Simulation summary

Rb2PuI2Cl4 (C2/m) | HSE06 | computed Eg 2.02 eV
NiRh3As2 (Ibam) | r2SCAN | computed Eg 0.00 eV
BaMg2ZnSi (I4mm) | r2SCAN | computed Eg 0.00 eV
PbCl6F2 (P-1) | HSE06 | computed Eg 1.88 eV
Ag2Au3Al (Cmmm) | r2SCAN | computed Eg 0.00 eV
SbAs (R-3m) | HSE06 | computed Eg 0.00 eV; vs measured: SbAs (R3m): band gap 0 eV (metallic, no gap)
Sr2SiS4 (Ama2) | r2SCAN+rVV10 | computed Eg 3.75 eV; vs measured: Sr2SiS4 (monoclinic P21/m): band gap 4.35 eV (powder, diffuse reflectance)
GaSnS2 (I4/mcm) | HSE06 | computed Eg 0.00 eV
Al2GeBr8 (C2/m) | HSE06 | computed Eg 4.24 eV
AgGaIBr3 (P1) | r2SCAN+rVV10 | computed Eg 2.99 eV
NiTeO4 (P2/m) | HSE06 | computed Eg 2.60 eV
Cs2ZrBr5Cl (I4mm) | HSE06 | computed Eg 3.83 eV
Tl3MnCl5 (I4/mcm) | HSE06 | computed Eg 3.92 eV
RbHgSb (P6_3/mmc) | HSE06 | computed Eg 0.00 eV
RbV5Se8 (C2/m) | HSE06 | computed Eg 0.00 eV
NaEuHgSb (F-43m) | r2SCAN+rVV10 | computed Eg 0.20 eV
Ag7IrF12 (P-1) | r2SCAN | computed Eg 0.00 eV
ScHf2Pt2 (P4/mbm) | r2SCAN | computed Eg 0.00 eV
CdSn2S2Br2 (C2/m) | HSE06 | computed Eg 2.38 eV
CaSc4Se5 (C2/m) | r2SCAN | computed Eg 0.00 eV
Rb2Cu2CdCl6 (C2/m) | HSE06 | computed Eg 2.67 eV
MnSe5 (P2/m) | HSE06 | computed Eg 0.45 eV
KLaUS4 (Imma) | HSE06 | computed Eg 2.53 eV
KCoO2 (P4/nmm) | GW (G0W0@r2SCAN) | computed Eg 2.79 eV